Calculated properties

r2SCAN+rVV10 run on BiScGe2Te6 (R3) finished: average volume per atom = 32.6 Å3/atom
r²SCAN run on Sr2Rh3Al10Si4 (I4/mmm) finished: average volume per atom = 18.1 Å3/atom
r²SCAN run on Mg3Si2 (R-3c) finished: average volume per atom = 19.7 Å3/atom
r2SCAN+rVV10 run on bismuth tellurobromide (P3m1) finished: average volume per atom = 35.1 Å3/atom
HSE06 run on Al2Si2O7 (C2/m) finished: average volume per atom = 9.7 Å3/atom
r²SCAN run on Y11AlF36 (P1) finished: average volume per atom = 12.2 Å3/atom
r²SCAN run on Li2Zr3N4 (R-3m) finished: average volume per atom = 11.0 Å3/atom
r²SCAN run on Ba6Gd2Mo3O18 (R-3) finished: average volume per atom = 15.0 Å3/atom
r2SCAN+rVV10 run on Na2ScIn3Te6 (P-3m1) finished: average volume per atom = 29.2 Å3/atom
r2SCAN+rVV10 run on Th2Bi3Te (P4mm) finished: average volume per atom = 31.5 Å3/atom
r²SCAN run on Sr2Al3 (Fdd2) finished: average volume per atom = 28.0 Å3/atom
HSE06 run on Ba3In2O6 (I4/mmm) finished: average volume per atom = 17.3 Å3/atom; vs measured: volume 17.33 Å³/atom (diffraction)
r²SCAN run on scandium aluminate (Pna21) finished: average volume per atom = 10.7 Å3/atom; vs measured: ScAlO3 (Pnma): volume 9.30 Å³/atom (293 K, diffraction)
r²SCAN run on MnSi6C5N2 (Cmc21) finished: average volume per atom = 10.4 Å3/atom
r²SCAN run on LiBiTe2O8 (C2/c) finished: average volume per atom = 12.0 Å3/atom
r2SCAN+rVV10 run on NaCaTmS3 (C2/m) finished: average volume per atom = 21.9 Å3/atom
r2SCAN+rVV10 run on InSbS3 (R3m) finished: average volume per atom = 23.3 Å3/atom
r²SCAN run on K2Co4AsTe3 (Amm2) finished: average volume per atom = 24.1 Å3/atom
r²SCAN run on TlAlSiO4 (Pnma) finished: average volume per atom = 15.1 Å3/atom; vs measured: TlAlSiO4 (P21/c): volume 15.04 Å³/atom (diffraction)
r²SCAN run on La3YSi8 (P6/mmm) finished: average volume per atom = 21.1 Å3/atom
r²SCAN run on La2O2(O2) (Immm) finished: average volume per atom = 16.5 Å3/atom
HSE06 run on CsTlZnSiTe4 (Fdd2) finished: average volume per atom = 39.8 Å3/atom
r²SCAN run on brannerite-type zinc metavanadate finished: average volume per atom = 11.1 Å3/atom; vs measured: ZnV2O6 (C2): volume 11.07 Å³/atom (diffraction)
HSE06 run on Ag2ScInS4 (Imma) finished: average volume per atom = 19.8 Å3/atom